First-principles data

Calculations on Fe5SiSn2 [Cmmm, No. 65] (+3% [010] uniaxial strain) with PBEsol+DMFT (remark: not the ground state) yield a largest long-lived d-shell local moment in the paramagnetic state of 2.277 μ_B and a largest equal-time local magnetic moment of any d shell of 2.561 μ_B.
Calculations on rock-salt CoO with DFT (PBEsol) (remark: not the ground state; doubtful) yield a mean density of states in a window of roughly ±0.2 eV centred on EF of 2.002 states/eV per atom.
With SevenNet-l3i5 (machine-learned potential), we obtain for Fe6N [P-31m, No. 162] a formation energy per atom of -0.07 eV per atom.
As measured, AuCl3 (P21/c) has a volume of 26.81 Å³/atom (diffraction). With MACE-MPA-0+D3(BJ) (machine-learned potential), we obtain for AuCl3 [P2_1/c, No. 14] a volume per atom of 27.0 Å³/atom.